First-principles data

compound; space group; system; functional; calculated band gap E_g [eV]; experiment
SnSi7C8; Cm, No. 8; uniaxial [001] strain of -1.5%; DFT (LDA); 1.65; -
Nb2MoN3; P-6m2; -; DFT-r2SCAN; 0.00; -
H2CdO2; P-3m1, No. 164; (0001) plane strained biaxially by -0.8%; PBEsol+D3(BJ); 1.55; H2CdO2 (P-3m1): band gap = 4.45 eV (nanostructure, 40 nm, optical absorption)
SnPt3SSe7; P3m1, No. 156; (0001) plane strained biaxially by +2.4%; PBE+D3(BJ); 0.00; -